First-principles data

DFT (PBEsol) run on α-magnesium hydride in P4_2/mnm, tetragonal, pressurized to 4.5 GPa (remark: without LO-TO splitting) finished: ω_max(Γ) = 1602 cm-1
EAM (force field) run on Cu9AuAl2 in P-3m1, trigonal finished: transverse elastic wave velocity in the polycrystal = 1.454 km/s, Debye temperature from elastic wave velocities = 207.3 K
r2SCAN meta-GGA run on SnSc2SeS3 in Cm, monoclinic finished: volume = 25 Å^3/atom
PET-MAD-S 1.6 (machine-learned potential) run on MgCdHg3S5 in R3m, -3% biaxial strain in the (10-10) plane (remark: without LO-TO splitting) finished: ω_max(Γ) = 369 cm-1
HSE06 hybrid DFT run on Bi2ScNaO6 in R3, rhombohedral finished: volume = 14 Å^3/atom
Stillinger-Weber (force field) run on Zn2Hg3CdS6 in P3m1, trigonal finished: C44 = 26.06 GPa, Poisson's ratio (Voigt–Reuss–Hill average) = 0.331, longitudinal wave speed cL in a polycrystal = 4.405 km/s, transverse elastic wave velocity in the polycrystal = 2.214 km/s, Debye temperature from elastic wave velocities = 259.3 K
PET-OMat-S (machine-learned potential) run on delafossite copper aluminum oxide in R-3m, rhombohedral finished: volume = 10 Å^3/atom [experiment: volume = 10.04 Å³/atom (diffraction)]
HISS run on SnIn5Mg2Ni4 in P-42m, tetragonal finished: volume = 19 Å^3/atom
r2SCAN meta-GGA run on GaInAg2Se2Te2 in C2, monoclinic, (001) biaxial strain, ε = +2% (remark: without LO-TO splitting) finished: ω_max(Γ) = 211 cm-1
r2SCAN+D3(BJ) run on ordered InSe2.5S0.5 in P1, triclinic, uniaxial strain ε = +1% along [001] (remark: without LO-TO splitting) finished: ω_max(Γ) = 296 cm-1
DFT (PBEsol) run on Ba4SnSiTe8 in Pm finished: CBM effective mass = 0.48 m_e
r2SCAN meta-GGA run on ZnCdMg2S4 in Cm, monoclinic finished: static dielectric constant ε0 = 8
B1WC run on ordered Sn0.25Si0.75 in R3m, rhombohedral, (0001) in-plane biaxial strain of +1.6%, no out-of-plane cell relaxation finished: calculated band gap = 0.9 eV
PET-OMat-S+D3(BJ) (machine-learned potential) run on BiCsS2 in R3m, rhombohedral finished: G_VRH = 19.74 GPa, aggregate Young's modulus Y (VRH) = 50.75 GPa, C11 = 62.26 GPa, C12 = 25.85 GPa, C13 = 26.14 GPa, C33 = 75.16 GPa
DFT (PBEsol) run on Rh5Mg in P-62m, hexagonal finished: density of electronic states g(E) within roughly 0.2 eV on either side of the Fermi level = 1.217 states/eV per atom
HSE06 hybrid DFT run on GaAuSe2 in P-4m2, tetragonal, lattice fixed to that of AgGaSe2 finished: calculated band gap = 0.0 eV